Computed values

non-SCC DFTB (tight binding) run on SiO2 (space group P6222), P = 6 GPa finished: volume = 12.5 Å^3/atom [expt.: SiO2 (P6222) at ambient pressure: volume 13.23 Å³/atom (diffraction)]
PBE+D3(BJ) run on HfZrSnS6 (space group P3m1) finished: harmonic mean of the directional hole effective masses = 0.687 mₑ
DFT (PBEsol) run on SnGa2O4 (space group Ama2) finished: calculated lowest direct bandgap = 3.005 eV
DFT (PBE) run on Li3PS2Se2 (space group Fmm2) (remark: doubtful: the cell's symmetry or starting geometry may have kept it from a lower structure) finished: volume = 21.8 Å^3/atom
DFT (PBE) run on Ni (space group Fm-3m) finished: bulk modulus = 196 GPa [expt.: bulk modulus 177.3 GPa (soft)]
DFT (PBE) run on SnSiO4 (space group Cmmm) finished: D_calc = 5.708 g/cm^3, average nearest-neighbour interatomic distance = 1.854 Å, lattice parameter a = 6.328 Å, cell length b = 6.506 Å, unit-cell edge length c = 2.979 Å, mean bond length between the Sn site and its 6 nearest neighbours = 2.059 Å
DFT (PBEsol) run on NbTiMoN3 (space group Amm2), +1.6% (001) biaxial strain, out-of-plane dimension fixed finished: DOS within ~0.2 eV of E_F = 0.115 states/eV per atom, strain-induced change in total energy = 12.75 meV atom⁻¹, mean biaxial stress (tension positive) = 12.96 GPa
DFT (r2SCAN) run on Hf2ZrGeO8 (space group Pmm2) finished: volume = 10.9 Å^3/atom